First-principles data

According to AM05, rhombohedral BaMgAu2 (R-3m, #166) has an elastic Debye temperature of 193.0 K.
According to HSE03, AgSn2Te3 (Immm) has an elastic Debye temperature of 178.2 K.
At the DFT (PBEsol) level, trigonal Ba3Sc2ZrS9 (P-3m1, #164) shows an elastic Debye temperature of 308.2 K.
At the DFT (PBEsol) level, tetragonal Au2CuIn (I4/mmm, #139) shows an elastic Debye temperature of 154.2 K.
Experiment gives RuGa2 (Fddd) a Debye temperature of 450 K (orthorhombic TiSi2 type, ceramic, from elastic constants, ultrasonic pulse echo). According to r2SCAN meta-GGA, orthorhombic RuGa2 (Fddd, #70) has an elastic Debye temperature of 447.1 K.
According to DFT (PBEsol), LaCu2Si (R-3m) has an elastic Debye temperature of 330.2 K.
At the DFT (PBEsol) level, rhombohedral La2PtAu (R3m, #160) shows an elastic Debye temperature of 157.1 K.
At the DFT (PBEsol) level, monoclinic Sc2Ge2Se7 (C2/m, #12) shows an elastic Debye temperature of 223.4 K.
At the HSE06 hybrid DFT level, tetragonal K2LiIrCl6 (I4/m, #87) shows an elastic Debye temperature of 191.3 K.
At the DFT (PBEsol) level, tetragonal TaPtNi2 (I4/mmm, #139) shows an elastic Debye temperature of 372.2 K.
According to DFT (PBEsol), monoclinic ScSbO4 (P2/c, #13) has an elastic Debye temperature of 570.4 K.
At the PET-OMat-S (machine-learned potential) level, monoclinic Y6Al2CrN3 (C2/m, #12) (remark: not the ground state) shows an elastic Debye temperature of 353.6 K.
According to PET-MAD-S 1.6 (machine-learned potential), SnGe2Si2 (Cm) has an elastic Debye temperature of 343.4 K.
At the r2SCAN meta-GGA level, trigonal Hf2S (P-3m1, #164) shows an elastic Debye temperature of 306.8 K.
At the HSE06 hybrid DFT level, rhombohedral MgIn2PbCl6 (R3, #146) shows an elastic Debye temperature of 135.3 K.
At the DFT (PBEsol) level, tetragonal CdHgZn2S4 (I-4, #82) shows an elastic Debye temperature of 253.8 K.